CaCuGaAl2 (I4mm); SCAN+rVV10; volume 18.1 Å³/atom
VP2 (C2/m), +0.8% uniaxial strain along [001]; r2SCAN+D3(BJ); volume 13.4 Å³/atom
Cu2InCoSe4 (I-42m); HSE12; volume 23.1 Å³/atom
TaNb₂Mo₃ (Cmmm); PBEsol; volume 16.3 Å³/atom
RbOsF6 (R-3); HSE06; volume 17.5 Å³/atom
TaAl3 (P4/mmm); r2SCAN; volume 16.4 Å³/atom; vs measured: TaAl3 (I4/mmm): volume = 15.75 Å³/atom (293 K, diffraction)
Ir2Ni (P-3m1), +2% uniaxial strain along [11-20]; PBEsol; volume 13.1 Å³/atom
YCuS₂ (P3m1); PBEsol; volume 19.5 Å³/atom; vs measured: YCuS2 (Pnma): volume = 21.06 Å³/atom (diffraction)
Cs₂NaAuO (P4/mmm); vdW-DF3-opt2; volume 31.3 Å³/atom
HfZrTiSe6 (P3m1); r2SCAN+D3(BJ); volume 24.2 Å³/atom
In₂Al₅As₄Sb₃ (R3m); PBEsol; volume 26.9 Å³/atom
Ba4Y3LuO10 (Cm), -3% biaxial strain in the (010) plane; PBEsol; volume 17.4 Å³/atom